DFT results

RhPt5 (space group P4/mmm) (+4.5% biaxial strain in the (001) plane, other dimensions held) was studied in AM05, where its mean density of states in a window of roughly ±0.2 eV centred on EF equals 2.091 states/eV per atom.

Within r2SCAN+SOC, PbIn2C (space group P63/mmc, no. 194) (lattice fixed to that of In2SnC) is found to have a calculated electronic band gap of 0.00 eV.

coronene (C24H12) was studied in HISS, where its calculated electronic band gap equals 3.16 eV. In experiments on C24H12 (P21/c), the optical gap is 2.8 eV (film, 100 nm, electron energy-loss spectroscopy).

MnSrO3 (space group R-3c, no. 167) (AFM stacking of FM (0001) layers) was studied in HSE, where its calculated minimum direct band gap equals 1.987 eV, its maximum local spin moment equals 2.653 Bohr magnetons and its total energy relative to the ferromagnetically initialized calculation equals -90.16 meV per Mn atom. Measurements on MnSrO3 (4H hexagonal perovskite, P63/mmc) find a band gap of 2.5 eV (film, UV-Vis transmission). Measurements on MnSrO3 (cubic perovskite, Pm-3m) find an ordered moment of 2.6 μB (for Mn).

CuTlSe (space group P4/nmm, no. 129) was studied in BEEF-vdW, where its hole effective mass mh* harmonically averaged over directions equals 0.571 m0.

Within r2SCAN+D3(BJ), octafluoronaphthalene (C10F8) (P = 0.5 GPa) is found to have a calculated minimum direct band gap of 3.241 eV.

Within MS0, KTe (space group Pbam) is found to have a calculated electronic band gap of 1.23 eV.

Sn2In3Cu4Sb (space group P3m1, no. 156) was studied in MS0 (remark: doubtful: it includes the strain energy of another functional's geometry), where its formation energy from the elements equals -0.04 eV/atom.

Within r2SCAN+D4, C12H16Cl2AuN4O2 (space group P-1, no. 2) (P = 4 GPa) is found to have a mean atomic volume of 8.5 Å³/atom.

Within GGA-PBEsol, monoclinic BiBaO3 (space group C2/m, no. 12) ([001] axis strained uniaxially by -1.5%) is found to have a mean atomic volume of 16.3 Å³/atom. As measured, unstrained BiBaO3 (C2/m) has a volume of 16.35 Å³/atom (diffraction).

Within r²SCAN, BaPd2Si (space group P63/mmc) (on the lattice of BaCu2Si) is found to have a calculated electronic band gap of 0.00 eV.

Within SCAN+rVV10, C9H7P3 (space group P-1, no. 2) (under biaxial strain of +2% in the (001) plane, other dimensions fixed) is found to have a calculated electronic band gap of 1.47 eV.

AlPbMn2 (space group P4/mmm, no. 123) was studied in HSE, where its mean density of states in a window of roughly ±0.2 eV centred on EF equals 0.492 states/eV per atom and its spin polarisation of the electronic states near the Fermi level equals -43.76 %.

Cs4CdIn2Cl12 (space group R-3m) was studied in r²SCAN, where its formation energy from the elements equals -1.81 eV/atom.

Within HSE, NiTa3O8 (space group Cm, no. 8) is found to have a mean atomic volume of 13.0 Å³/atom.

Within r²SCAN, CoIr (space group Pm-3m, no. 221) (remark: not the ground state) is found to have a bulk elastic modulus of 256 GPa.